Crystal & Space group & Theory & Remark & Result & observed \\
\hline
BaMn$_{2}$Sb$_{2}$ & #139 & LAK & - & mean atomic volume 29.9 Å3/atom & - \\
D024 Ni$_{3}$Ti & - & optB88-vdW & - & bulk modulus B 197 GPa & - \\
rock-salt thulium arsenide & #225 & vdW-DF2 & 4f levels left out & computed energy band gap 0.00 eV & - \\
HfRh$_{3}$ & #221 & vdW-DF3-opt2 & - & enthalpy of formation -0.75 eV atom⁻¹ & - \\
CaC2-type gadolinium dicarbide & - & HSEsol & - & mean atomic volume 14.1 Å3/atom & - \\
Cs4Ge(P2Se6)2 & Pca21 & PBE0 & it relaxed far from the starting structure & computed energy band gap 3.20 eV & Cs4Ge(P2Se6)2 (orthorhombic): band gap = 2.0 eV \\
orthorhombic calcium stannate & - & MS2 & - & a-axis lattice constant 5.715 Å; cell parameter along the b axis 7.928 Å; unit-cell edge length c 5.536 Å & a = 3.93 Å (E2_1 (perovskite type), on the paper's own axes) \\
rhombohedral tetracesium lead hexabromide & - & BLYP & the highest of several in any direction & Γ-point LO phonon wavenumber 112 cm⁻¹ & - \\
GdFeO3 & Pnma & revPBE & - & elastic tensor component C$_{33}$ 249 GPa; elastic tensor component C$_{44}$ 71.4 GPa; elastic tensor component C$_{66}$ 94.3 GPa & - \\
NaCaB$_{5}$O$_{6}$(OH)$_{6}$·5H$_{2}$O & #2 & r²SCAN+D3 & - & bulk modulus B 43 GPa & - \\
CdIn2S4 & Fd-3m & PBE0 & - & computed E$_{g}$^dir 3.04 eV & smallest direct gap = 2.5 eV (300 K, reflectivity) \\
full-Heusler Co$_{2}$GaV & - & HSE06+D3 & - & net magnetic moment μ 0.50 μB per atom & saturation moment per atom = 0.48 μB (L2_1 Heusler) \\
rock-salt tin telluride & - & BEEF-vdW, with its ensemble's spread & - & enthalpy of formation -0.29 eV atom⁻¹ & formation enthalpy = -60.67 kJ/mol \\
Ba$_{2}$BiInS$_{5}$ & #36 & PBE0 & - & computed E$_{g}$^dir 3.48 eV & - \\
B$_{8}$Cd$_{12}$Ge$_{17}$O$_{58}$ & #81 & revTPSS & - & enthalpy of formation -1.71 eV atom⁻¹ & - \\
KBO$_{2}$ (potassium metaborate) & #167 & revTPSS & - & enthalpy of formation -2.29 eV atom⁻¹ & formation enthalpy = -981.6 kJ/mol (298.15 K) \\
CuF (copper(I) fluoride) & #216 & optB86b-vdW & - & computed energy band gap 0.00 eV & - \\
NaP$_{2}$S$_{6}$Sm & #14 & HSE06 hybrid DFT & - & enthalpy of formation -1.05 eV atom⁻¹ & - \\
ZnCr2O4 & Fd-3m & optB86b-vdW & - & a-axis lattice constant 8.324 Å & a = 8.33 Å (295 K, powder X-ray diffraction) \\
claudetite (As2O3) & P21/c & DFT-LDA & - & a-axis lattice constant 4.401 Å; cell parameter along the b axis 12.399 Å; unit-cell edge length c 6.480 Å; angle β between lattice vectors a and c 126.22 ° & a = 4.546, b = 13.001 Å (X-ray diffraction, on the paper's own axes) \\
Mo$_{2}$N (dimolybdenum nitride) & #141 & optB88-vdW & - & bulk modulus B 300 GPa & Mo2N (phase not stated): bulk modulus = 301 GPa \\
ferroelectric tin thiohypodiphosphate & - & r²SCAN+rVV10 & - & mean atomic volume 23.4 Å3/atom & volume = 22.86 Å³/atom (diffraction) \\
SrZrO3 & Pnma & r²SCAN+D4 & - & a-axis lattice constant 5.829 Å; cell parameter along the b axis 8.193 Å; unit-cell edge length c 5.784 Å & a = 5.811, b = 8.196, c = 5.791 Å (diffraction, on the paper's own axes) \\
hashemite (barium chromate) & - & B3LYP & - & a-axis lattice constant 9.146 Å; cell parameter along the b axis 5.727 Å; unit-cell edge length c 7.436 Å & a = 9.103, b = 5.526, c = 7.337 Å (diffraction, on the paper's own axes) \\